Crystal  Symmetry  System  Functional  Remark  Result  expt.
CBr3F3Ge  C2/m  P = 2 GPa  r2SCAN+D3(BJ)  -  hole mass (harmonic mean over directions) 1.630 m_e  -
CAtN  R3m  in the unit cell of CIN  TASK  doubtful  hole mass (harmonic mean over directions) 1.388 m_e  -
KNbO3  Amm2  +1.5% shear strain between [001] and [100]  PBEsol  doubtful  hole mass (harmonic mean over directions) 1.589 m_e  -
post-aragonite CaCO3  Pmmn  at 6 GPa  LDA  doubtful  hole mass (harmonic mean over directions) 1.323 m_e  -
AlGaN2 (aluminum gallium nitride)  P3m1  P = 3 GPa  r2SCAN  -  hole mass (harmonic mean over directions) 0.699 m_e  -
C10H6O6  C2/c  at 3 GPa  SOGGA11  -  hole mass (harmonic mean over directions) 2.574 m_e  -
C12H10CuN12  P-1  -  HSE06+D3(BJ)  -  hole mass (harmonic mean over directions) 3.347 m_e; largest spin moment on one atom 0.748 μB  -
GeP4S7  P-3m1  -  r2SCAN+rVV10  -  hole mass (harmonic mean over directions) 0.434 m_e  -
Ge3Cl8  F-43c  P = 4 GPa  r2SCAN+D3(BJ)  -  hole mass (harmonic mean over directions) 4.231 m_e  -
K8NaLi3Sb4  Imm2  -  r2SCAN  -  hole mass (harmonic mean over directions) 0.740 m_e  -
C4H3N3  Pc  +4.5% uniaxial strain along [001]  LDA  -  hole mass (harmonic mean over directions) 4.210 m_e; energy relative to the unstrained cell 3.933 meV/atom; uniaxial stress, positive in tension 2.581 GPa  -
zirconium trisulfide  Cmcm  P = 1.5 GPa  GFN1-xTB (tight binding)  doubtful: it relaxed to a cell whose proportions differ from the given one's by over 8%  hole mass (harmonic mean over directions) 1.940 m_e  ZrS3 (P21/m) at ambient pressure: hole mass = 0.49 m_e (along a, nano-ARPES)
W2MoSe6 (tungsten molybdenum selenide)  P-6m2  biaxially strained by +1.5% in the (0001) plane  LDA  -  hole mass (harmonic mean over directions) 0.919 m_e  -
K2SrTa2O7 (potassium strontium tantalum oxide)  I4/mmm  -  HLE17  doubtful  hole mass (harmonic mean over directions) 2.510 m_e  -
LuTaO4  I41/a  at 20 GPa  r2SCAN  doubtful  hole mass (harmonic mean over directions) 2.005 m_e  -
sulfur  Cmcm  P = 1.5 GPa  r2SCAN+D3(BJ)  doubtful  hole mass (harmonic mean over directions) 0.535 m_e  -
ZnO  P3m1  -  TASK  -  hole mass (harmonic mean over directions) 0.768 m_e  ZnO (wurtzite, P63mc): hole mass = 0.58 m_e
CH2ClI  Pna21  P = 4 GPa  r2SCAN+D4  -  hole mass (harmonic mean over directions) 1.291 m_e  -
Cs2TlCl5 (cesium thallium chloride)  I4mm  -  r2SCAN  -  hole mass (harmonic mean over directions) 2.295 m_e  -
cesium uranyl chloride  C2/m  (001) in-plane biaxial strain of +2.25%, no out-of-plane cell relaxation  PBEsol  doubtful  hole mass (harmonic mean over directions) 7.596 m_e  -
C6H6AlIO2  P-1  -  r2SCAN  doubtful  hole mass (harmonic mean over directions) 2.707 m_e  -
tungsten trisulfide  Pbcn  -  TM  -  hole mass (harmonic mean over directions) 1.139 m_e  -
Ca3SeO6  R-3  -  WC  -  hole mass (harmonic mean over directions) 2.215 m_e  -
Ca2HfTiO6 (calcium hafnium titanium oxide)  I4/m  P = 3 GPa  HSE06  doubtful  hole mass (harmonic mean over directions) 0.716 m_e  -